Computed values

InZnCa (No. 157), Ni incorporated on the Zn sublattice, 1 in 9 / BEEF-vdW / DOS within ~0.4 eV of E_F: 0.604 states/eV per atom
BaPo (No. 225) / HSE06 / lattice parameter along the a axis: 7.182 Å / density ρ: 6.209 g cm⁻³ / ⟨d_NN⟩: 3.591 Å / minimum nearest-neighbour distance: 3.591 Å; vs experimental value: a = 7.119 Å, density = 6.3 g/cm³ (halite type)
MoCoP (Pnma) / HSE06 / DOS within ~0.4 eV of E_F: 0.332 states/eV per atom
TiVO4, (010) film, about 8 Å thick ({100} on the underlying tetragonal axes), with Se for the outermost O / HSE06 / net magnetic moment μ: 0.17 Bohr magnetons per atom
Sn2AgNi3Sb (No. 8), (010) slab, 6.2 Å film / PBEsol / theoretical band gap E_g: 0.00 eV
Y2Hf2N3 (C2/m), (010) surface, 5.0 Å film / r²SCAN / WF: 3.04 eV
TaLaO4 (No. 13) / PBEsol / heat of formation: -3.34 eV/atom
H2FePO5 (No. 15) / LDA (remark: not the ground state) / largest atomic spin magnetic moment: 4.213 Bohr magnetons
Pt3RhV2 (No. 25) / HISS / theoretical band gap E_g: 0.00 eV
2H-NbSe2 (No. 194), I incorporated on the Se sublattice, 1 in 16 / LDA (remark: doubtful: the cells may differ in a second way, such as a distortion that only some of them made, so their differences needn't come from the stated change) / DOS within ~0.4 eV of E_F: 0.630 states/eV per atom
CrV5 (No. 194), (10-10) slab, 12.8 Å film / r²SCAN+rVV10 / DOS within ~0.2 eV of E_F: 0.908 states/eV per atom
Cd2HgS3 (Cmc21), (100) surface, 6.2 Å film / N12 / electron affinity (EA): 3.95 eV
Lu2Ba3O5Te (No. 123) / MACE-MPA-0 (machine-learned potential) / average volume per atom: 20.8 Å3/atom
MoW4Nb2Ta (No. 47), Ti incorporated on the Nb sublattice, 1 in 8 / HSE06 / DOS within ~0.4 eV of E_F: 0.500 states/eV per atom
Ni7Zr2 (No. 12), (001) slab, 6.0 Å film / r²SCAN / DOS within ~0.2 eV of E_F: 1.382 states/eV per atom
Ga3Al3AgSr (No. 99) / r²SCAN+SOC / average volume per atom: 20.3 Å3/atom